With HSE06 hybrid DFT, we obtain for NaBa4AgC2O10 in No. 121 (at 12 GPa) a calculated minimum direct band gap of 3.903 eV.
With r2SCAN50, we obtain for Ge2Si in No. 44 a calculated minimum direct band gap of 3.708 eV.
With HSE06 hybrid DFT, we obtain for Ga2S2Te in No. 9 (+1.5% uniaxial strain along [100]) a calculated minimum direct band gap of 2.679 eV, a strain energy of 0.818 meV per atom and a longitudinal stress in uniaxial tension (+) or compression (−) of 0.652 GPa.
Calculations on Cd2SiS4 in I-42m (+3% uniaxial strain along [100]) with HSE06 hybrid DFT yield a calculated minimum direct band gap of 3.520 eV.
With vdW-DF3-opt1, we obtain for Zr3Pt4As4 in No. 121 a calculated minimum direct band gap of 0.215 eV.
With DSH+SOC, we obtain for KNaCdS2 in P2/c (on the lattice of KAgCdS2) a calculated minimum direct band gap of 3.415 eV.
Calculations on InGaB2N4 in No. 38 (+3.6% uniaxial strain along [010]) with HSE06 hybrid DFT yield a calculated minimum direct band gap of 3.069 eV.
Calculations on LiYPtSn in F-43m with r2SCAN meta-GGA yield a calculated minimum direct band gap of 1.465 eV.
With HSE06 hybrid DFT, we obtain for RbScO2 in No. 194 (at 1.5 GPa) a calculated minimum direct band gap of 5.578 eV.
With r2SCAN meta-GGA, we obtain for YScGe2O7 in No. 5 (-1.6% biaxial strain in the (001) plane) a calculated minimum direct band gap of 4.901 eV.
In the lab, unstrained Zn3In2O6 (lamellar, wurtzite-type ZnO slabs interspersed with InO3 lamella, R-3m) shows a band gap of 2.6 eV. Calculations on Zn3In2O6 in No. 160 (+3% biaxial strain in the (0001) plane) with HSE06 hybrid DFT yield a calculated minimum direct band gap of 2.212 eV, a strain energy of 19.88 meV per atom and a mean biaxial stress (tension positive) of 7.814 GPa.
With HSE06 hybrid DFT, we obtain for In2GaN3 in No. 156 a calculated minimum direct band gap of 0.948 eV.
Calculations on SrSeO4 in No. 141 with GW (G0W0@HSE06) yield a calculated minimum direct band gap of 7.610 eV.
With DFT-LDA, we obtain for InGaS2 in No. 160 a calculated minimum direct band gap of 0.894 eV.
As measured, ZnSe0.5Te0.5 (alloy, F-43m) has a band gap of 2.12 eV. With HSE06 hybrid DFT, we obtain for Zn2SeTe in P-4m2 a calculated minimum direct band gap of 1.960 eV.
With PBEsol+D3, we obtain for ZnAlAsO in Pca21 a calculated minimum direct band gap of 0.745 eV.
With BEEF-vdW, we obtain for Ba3Sr3As2PBr3 in No. 8 (+2.4% biaxial strain in the (010) plane) a calculated minimum direct band gap of 1.491 eV.
In the lab, unstrained WO3 (P21/c) shows a smallest direct gap of 3.5 eV (direct optical gap, photoelectrochemical). With r2SCAN0+SOC, we obtain for monoclinic WO3 in No. 14 (+3% uniaxial strain along [010]) (remark: doubtful: the cells may differ in a second way, such as a distortion that only some of them made, so their differences needn't come from the stated change) a calculated minimum direct band gap of 3.702 eV, a strain energy of -0.614 meV per atom and a longitudinal stress in uniaxial tension (+) or compression (−) of 0.613 GPa.
When Cd0.6Mg0.4Te (alloy, F-43m) is measured, the band gap is 2.35 eV (film, 5 K). With B1WC, we obtain for Mg2Cd3Te5 in R3m a calculated minimum direct band gap of 1.989 eV.
With revPBE0, we obtain for GeSiC2 in No. 187 a calculated minimum direct band gap of 3.122 eV.
Calculations on Ga3SiCN3 in No. 6 with r2SCAN+D4 yield a calculated minimum direct band gap of 3.012 eV.
In the lab, CdTe (P63mc) shows a band gap of 1.47 eV (film, UV-Vis absorption). Calculations on wurtzite CdTe in No. 186 with PBEsol0 yield a calculated minimum direct band gap of 1.895 eV.
With DFT (PBEsol), we obtain for Cu2CdSiSeTe3 in No. 8 a calculated minimum direct band gap of 0.293 eV.
In the lab, BiO2 (C2/c) shows an optical gap of 2.0 eV (at an unstated temperature). With DFT (PBEsol), we obtain for BiO2 in No. 15 a calculated minimum direct band gap of 1.315 eV.
Calculations on Ga4CO4 in No. 82 with B1WC yield a calculated minimum direct band gap of 3.404 eV.
With HSE06@PBE, we obtain for hexagonal Li3P in P63/mmc (at 3 GPa) a calculated minimum direct band gap of 2.883 eV.
Calculations on ZnHg2SeTe2 in No. 156 with HSE06 hybrid DFT yield a calculated minimum direct band gap of 0.169 eV.
Calculations on BaCd2F6 in No. 71 with OFR2 yield a calculated minimum direct band gap of 3.741 eV.
With MS0, we obtain for La2Zr2O5Te2 in No. 139 (at 6 GPa) a calculated minimum direct band gap of 0.981 eV.
Calculations on ScIn2N3 in No. 164 (-2.25% biaxial strain in the (0001) plane) with PBEsol0 yield a calculated minimum direct band gap of 2.957 eV.
As measured, SiC (3C, F-43m) has a smallest direct gap of 5.8 eV (X5v-X1c critical point transition, assigned with band calculation, reflectivity). With AM05, we obtain for 8H-SiC in P63mc a calculated minimum direct band gap of 2.746 eV.
With rVV10, we obtain for SnPtS3Se in No. 8 (+3% uniaxial strain along [001]) a calculated minimum direct band gap of 0.890 eV.